Calculated properties

[DFT-PBEsol] SrSnCO [#156]: computed largest spacing between adjacent energy levels near the Fermi level = 0.391 eV, computed gap between the highest occupied and lowest unoccupied levels = 0.391 eV
[PET-OMAD-S (machine-learned potential)] HfSc2N3 [#71]: bulk modulus B = 211 GPa
[DFT-PBE] Sn2CGe [#160], In(Sn) (3-fold site), 1 in every 14 substituted (remark: doubtful: it includes the strain energy of another functional's geometry): energy of substitution = -0.55 eV
[DFT-r2SCAN] AgBiAsI(11-20) slab [#160], d_slab = 12.5 Å (remark: doubtful: the cells may differ in a second way, such as a distortion that only some of them made, so their differences needn't come from the stated change): surface energy per unit area = 0.15 J/m²
[DFT-PBE] AgCuAl2(1 0 0) slab [#44], d_slab = 4.4 Å: surface energy per unit area = 1.06 J/m²
[DFT-PBEsol] Zn4Se3Te [#38]: bulk modulus B = 61 GPa
[DFT-r2SCAN] Ga2NP(11-20) slab [#156], d_slab = 3.5 Å: VBM depth below vacuum = 5.71 eV
[RPBE] Zn4Se2STe [#6] (remark: doubtful: it includes the strain energy of another functional's geometry): enthalpy of formation = -0.59 eV atom⁻¹
[DFT-PBE] NbP(1 1 0) slab [#109], d_slab = 3.5 Å: computed VBM–CBM gap = 0.00 eV [experiment: bulk NbP (I41md): band gap 0 eV (a metal, no gap)]
[GFN1-xTB (tight binding)] PtSe2, Pt(Se)⁰ in a sheet, supercell of 36 atoms: computed largest spacing between adjacent energy levels near the Fermi level = 1.063 eV, computed gap between the highest occupied and lowest unoccupied levels = 1.063 eV
[DFT-PBEsol] hexagonal La2O2S, H(i)⁰, 30-atom supercell, referenced to the pure elements: energy of formation = 1.84 eV
[DFT-PBEsol] AuPdSn2(11-20) slab [#164], d_slab = 4.2 Å: vacuum work function = 4.36 eV
[DFT-PBE] Bi3Se2S(11-20) slab [#164], d_slab = 9.0 Å: vacuum work function = 3.61 eV
[SevenNet-0 (machine-learned potential)] CsRbFCl [#99], V(Cl)⁰, 32-atom supercell, referenced to the pure elements: energy of formation = 2.48 eV
[DFT-PBE] Hf2NbZr3Zn6 [#35]: electronic density of states near the Fermi level (within about 0.4 eV) = 0.689 states/eV per atom, mixing enthalpy with respect to P4mm HfZrZn2 and P4mm NbZrZn2 = 0.613 meV per atom
[DFT-r2SCAN] Ta3GeSi5, (001)-oriented film, thickness ≈ 13 Å, indexed as {0001} in the underlying hexagonal cell: vacuum work function = 4.27 eV
[PET-OMat-S+D3(BJ) (machine-learned potential)] xenotime-type LuPO4(1 1 0) slab, d_slab = 4.8 Å: surface energy per unit area = 1.18 J/m²
[PBE+D2] ScInN2 [P4/mmm], (110) surface, 11.4 Å film (remark: doubtful: it includes the strain energy of another functional's geometry): surface energy per unit area = 1.39 J/m²
[DFT-PBE] Hg2STe(11-20) slab [#160], d_slab = 8.8 Å (remark: doubtful: it includes the strain energy of another functional's geometry): surface energy per unit area = 0.03 J/m²
[DFT-PBE] Ge3Sn3N8 [#5], H(i)⁰, 28-atom supercell, referenced to the pure elements (remark: doubtful: it includes the strain energy of another functional's geometry): energy of formation = 0.47 eV
[PBE+D3(BJ)] Sn4Se5S3 [#8]: lattice parameter a = 13.07 angstrom, unit-cell edge length b = 7.553 angstrom, c-axis lattice parameter = 5.948 angstrom, calculated density = 5.464 g/cm3, average nearest-neighbor distance = 2.652 angstrom, β (conventional cell) = 90.31 °
[DFT-PBEsol] In3PSb2 [Cm], neutral P-on-Sb antisite, 30-atom cell: computed gap between the highest occupied and lowest unoccupied levels = 0.000 eV
[DFT (LDA)] NiCu3 [#12]: lattice parameter a = 4.262 angstrom, unit-cell edge length b = 2.467 angstrom, c-axis lattice parameter = 8.205 angstrom, calculated density = 9.749 g/cm3, average nearest-neighbor distance = 2.453 angstrom, average distance from Cu to its 12 nearest neighbors = 2.470 angstrom
[PBEsol+D3(BJ)] BiSbS3 [#8]: computed VBM–CBM gap = 0.58 eV